[r2SCAN] monoclinic Sr2Ca4TeSe5 [C2/m]: enthalpy of formation = -2.3 eV/atom
[r²SCAN-L] tetragonal ScRhAg2 [I4/mmm]: enthalpy of formation = -0.4 eV/atom
[r2SCAN] hexagonal BaBr2, uniaxial [1-100] strain of +3%: lowest Γ-point phonon frequency excluding acoustic modes (imaginary reported as negative) = 37.36 cm⁻¹, mean electronic dielectric constant ε_∞ = 3.433, long-wavelength refractive index n_∞ averaged over polarisation directions = 1.853 [lab value: unstrained BaBr2 (Pnma): refractive index = 1.75 (single value)]
[r²SCAN+D3(BJ)] trigonal Mg2SeCl2 [P-3m1]: lowest Γ-point phonon frequency excluding acoustic modes (imaginary reported as negative) = 99.99 cm⁻¹, lattice thermal conductivity at 300 K, averaged over x, y and z = 4.828 W/(m K), κ_lat ⊥ c at 300 K = 6.609 W/(m K), c-axis lattice thermal conductivity at 300 K = 1.264 W/(m K), Tr(κ_L)/3 at 300 K with zero isotopic mass variance = 4.933 W/(m K)
[PET-MAD-S 1.6 (machine-learned potential)] GeSiN2O [Cm]: V/N = 13 Å3/atom
[PBEsol] GaAlNSb [P3m1]: lowest Γ-point phonon frequency excluding acoustic modes (imaginary reported as negative) = -26.29 cm⁻¹
[evGW@r²SCAN] monoclinic C2HgN2S2 [P21/c]: theoretical lowest direct band-gap energy E_dir = 5.483 eV
[r2SCAN] LuSe2 [C2/m] (remark: without LO-TO splitting): ω_max(Γ) = 292 cm⁻¹
[PBEsol] monoclinic Cu2CrInO4 [C2/m] (remark: not the ground state; doubtful): hole conductivity effective mass (directional harmonic mean) = 8.973 mₑ
[BEEF-vdW] tetragonal K2AlInTe4 [I-42m]: enthalpy of formation = -0.8 eV/atom
[WC] SrNi2Ga3 [P6/mmm]: V/N = 17 Å3/atom
[PBEsol] tetragonal Ni2CuGa [P4/mmm], +2.25% shear, axes [110] and [001]: density of states N(E) averaged over approximately E_F ± 0.2 eV = 0.320 states/eV per atom, total energy per atom referenced to zero strain = 2.270 meV atom⁻¹, tangential stress = 2.861 GPa
[r2SCAN] Ti2HfRh3 [P4/mmm], on the lattice of Ti2NbRh3: out-of-plane (c-axis) ρλ product = 17.80 10⁻¹⁶ Ω m²
[rVV10] monoclinic CrCo2Ni2 [C2/m] (remark: doubtful): density of states N(E) averaged over approximately E_F ± 0.4 eV = 1.382 states/eV per atom, spin polarization near the Fermi level = -34.17 %, maximum spin magnetic moment on a single atom = 1.338 Bohr magnetons
[r2SCAN] tetragonal Y2PdAg [P4/mmm], +2% (110) biaxial strain, out-of-plane dimension fixed (remark: without LO-TO splitting): ω_max(Γ) = 160 cm⁻¹
[HSE06] tetragonal InPO4 [I-4]: V/N = 18 Å3/atom [lab value: InPO4 (Cmcm): volume = 11.75 Å³/atom (diffraction)]
[GAM] orthorhombic InSi [Cmcm] (remark: doubtful): mean Fermi speed = 11.07 10⁵ m/s
[PET-OMat-S (machine-learned potential)] trigonal BaLuPd2P2 [P-3m1]: V/N = 21 Å3/atom
[PBEsol] Pb3CdSe3Te [R3m]: bulk modulus K = 55 GPa
[AM05] La2YTi [Pmmm]: enthalpy of formation = 0.2 eV/atom
[r2SCAN] tetragonal B2NP [P-4m2]: lowest Γ-point phonon frequency excluding acoustic modes (imaginary reported as negative) = 269.8 cm⁻¹
[r2SCAN] orthorhombic Hg4CdSe2Te3 [Imm2], keeping the Hg4ZnSe2Te3 lattice (remark: without LO-TO splitting): ω_max(Γ) = 184 cm⁻¹
[PBEsol] monoclinic BaPtP2 [P2/m] (remark: doubtful): bulk resistivity at room temperature = 43 μΩ·cm
[PBEsol] rhombohedral In2Ga2AlP5 [R3m] (remark: doubtful): mean electronic dielectric constant ε_∞ = 10.51, lattice thermal conductivity at 300 K, averaged over x, y and z = 29.04 W/(m K), κ_lat ⊥ c at 300 K = 33.21 W/(m K), c-axis lattice thermal conductivity at 300 K = 20.70 W/(m K), Tr(κ_L)/3 at 300 K with zero isotopic mass variance = 29.49 W/(m K), long-wavelength refractive index n_∞ averaged over polarisation directions = 3.241
[HSE06] tetragonal Ba2Cu [I4/mmm]: enthalpy of formation = 0.0 eV/atom
[HSE06] monoclinic Sr5SeS3Te [Cm] (remark: doubtful: it includes the strain energy of another functional's geometry): formation energy referenced to the I4/m phases of Sr5Se4Te and Sr5S4Te = 3.122 meV atom⁻¹
[TM] orthorhombic In6Sb2SeS3 [Amm2] (remark: doubtful: it includes the strain energy of another functional's geometry): formation energy referenced to the I4/mmm phases of In3SbSe2 and In3SbS2 = 1.231 meV atom⁻¹
[PET-MAD-S 1.6 (machine-learned potential)] monoclinic Be2Zn4S2TeSe3 [C2]: G_VRH = 37.74 GPa, Young's modulus (Voigt–Reuss–Hill average) = 95.40 GPa, maximum zone-centre vibrational frequency of the computational cell = 527.3 cm⁻¹, formation energy referenced to the Imm2 phases of BeZn2SSe2 and BeZn2STe2 = 6.877 meV atom⁻¹, ν (Hill average) = 0.264, longitudinal wave velocity of the polycrystalline aggregate = 4.970 km/s
[r2SCAN] BaZnBiH [P3m1]: hole conductivity effective mass (directional harmonic mean) = 0.103 mₑ
[PBEsol] orthorhombic Ta3Nb5Pt2 [Amm2] (remark: without LO-TO splitting): ω_max(Γ) = 232 cm⁻¹
[PBEsol] Zn3In [I4/mmm]: density of states N(E) averaged over approximately E_F ± 0.2 eV = 0.299 states/eV per atom
[PBEsol+SOC] CuSiO3 [Pmma], +3% uniaxial strain along [010] (remark: not the ground state): magnetic moment per atom = 0.2 μB per atom